Simulation summary

Formula & Space group & Case & Functional & Remark & Result & experimental value \\
\hline
orthorhombic tantalum aluminum fluoride (TaAlF$_5$) & Immm & +1.5% biaxial strain in the (001) plane & PBE+D3(BJ) & - & electronic DOS in a window of about ±0.2 eV centered on the Fermi energy 1.068 states/eV per atom; ΔE vs. the undeformed cell 2.658 meV atom⁻¹; ⟨σ$_∥$⟩ (tension positive) 2.036 GPa & - \\
monoclinic WMoS$_2$Se$_2$ & Pm & - & DFT-HSE06 & - & theoretical band gap E$_g$ 1.42 eV & WMoS2Se2 (alloy, P63/mmc): optical gap 1.74 eV (nanostructure, UV-Vis absorbance) \\
rhombohedral BeGeSb$_2$ & R3m & - & DFT-PBE & - & enthalpy of formation 0.09 eV per atom & - \\
A15 Mo$_3$Al & Pm$\bar{3}$n & +1.2% biaxial strain in the (001) plane & DFT-r2SCAN & - & ρ$_{calc}$ 8.471 g/cm3; average distance from each atom to its closest neighbor 2.555 Å; shortest Al nearest-neighbour distance 2.761 Å; longest Al–X distance (X = first-shell neighbor) 2.800 Å; lattice strain Δd/d$_0$ of the (001) planes -0.651 % & unstrained Mo3Al (Pm-3n): density 8.2 g/cm³ \\
CoFe & Cmmm & -0.5% uniaxial strain along [001] & DFT-PBEsol & - & longest Fe–X distance (X = first-shell neighbor) 2.427 Å; mean ε$_{trans}$ 0.168 % & - \\
monoclinic AgGaSSe & Pc & P1 order with 50% unlike pairs & RPBE & - & enthalpy of formation -0.47 eV per atom & - \\
trigonal SbVS$_4$ & P3m1 & -3% biaxial strain in the (0001) plane & PBE+D3(BJ) & - & magnetization M 0.16 μ_B/atom & - \\
β′-NbRu & - & at 6 GPa & DFT-PBE & without LO-TO splitting & highest phonon wavenumber at q = 0 (without LO–TO splitting) 157 1/cm & - \\
tetragonal Ca$_2$SrPBi & P4/mmm & - & DFT-PBE & - & ρ$_{calc}$ 4.150 g/cm3; average distance from each atom to its closest neighbor 2.953 Å; cell parameter a 4.343 Å; lattice constant c 8.650 Å; mean bond length between the Ca site and its 6 nearest neighbours 3.286 Å & - \\
monoclinic PtNiGeSi & Pm & -1% biaxial strain in the (100) plane & PET-OMat-S (machine-learned potential) & - & ΔE vs. the undeformed cell 1.583 meV atom⁻¹; ⟨σ$_∥$⟩ (tension positive) -1.776 GPa & - \\
cubic titanium ruthenium telluride (TiRuTe) & F$\bar{4}$3m & +3% biaxial strain in the (111) plane & DFT-PBE & - & effective mass of electrons 0.69 m_e & - \\
orthorhombic Ga$_3$P$_2$N & Cmc2$_1$ & +2.4% uniaxial strain along [001], other dimensions held & MACE-MPA-0 (machine-learned potential) & - & ΔE vs. the undeformed cell 4.646 meV atom⁻¹; uniaxial stress σ (positive in tension) 3.529 GPa & - \\
tetragonal MgVPCl & P4/mmm & - & LDA (VWN) & doubtful & electronic DOS in a window of about ±0.4 eV centered on the Fermi energy 0.762 states/eV per atom & - \\
monoclinic PtPdTe$_2$S$_2$ & Pm & -0.8% biaxial strain in the (001) plane & r2SCAN+D3(BJ) & - & electronic DOS in a window of about ±0.2 eV centered on the Fermi energy 0.141 states/eV per atom; ΔE vs. the undeformed cell 0.139 meV atom⁻¹; ⟨σ$_∥$⟩ (tension positive) 0.350 GPa & - \\
orthorhombic scandium manganese oxide (ScMn$_2$O$_4$) & Imma & - & PBE+U & - & enthalpy of formation -2.70 eV per atom & - \\
K2TaVO6 & Fm-3m & - & DFT-HSE06 & - & theoretical minimum direct band gap 1.799 eV & - \\
PbSiGe2 & R3m & -3% uniaxial strain along [1-100] & DFT-PBEsol & - & electronic DOS in a window of about ±0.2 eV centered on the Fermi energy 0.161 states/eV per atom; ⟨v$_F$⟩ 6.337 10⁵ m/s; ΔE vs. the undeformed cell 5.567 meV atom⁻¹; uniaxial stress σ (positive in tension) -2.135 GPa & - \\
trigonal InAl$_2$As$_2$Bi & P3m1 & - & PET-OMAD-S (machine-learned potential) & - & volume per atom 27.0 Å³ per atom & - \\
gallium oxychloride (GaOCl) & - & two-dimensional crystal & DFT-PBEsol & - & VBM depth below vacuum 8.01 eV & - \\
monoclinic zirconium titanium nitride (Zr$_3$Ti$_4$N$_7$) & C2/m & +0.8% uniaxial strain along [001] & DFT-PBEsol & - & volume per atom 10.5 Å³ per atom & - \\
monoclinic tantalum niobium boride (TaNbB$_2$) & Cc & - & PET-OMat-S (machine-learned potential) & - & volume per atom 11.5 Å³ per atom & - \\
trigonal Al$_2$AsSb & P3m1 & +1% biaxial strain in the (0001) plane & DFT-PBE & - & theoretical minimum direct band gap 0.263 eV & - \\
tetragonal rubidium copper telluride (RbCuTe) & P4/nmm & +1% biaxial strain in the (001) plane & PBE+D3 & - & theoretical minimum direct band gap 0.500 eV & - \\
monoclinic MgSnGe$_2$N$_4$ & Cm & at 10 GPa & DFT-PBEsol & - & effective mass of electrons 0.57 m_e & - \\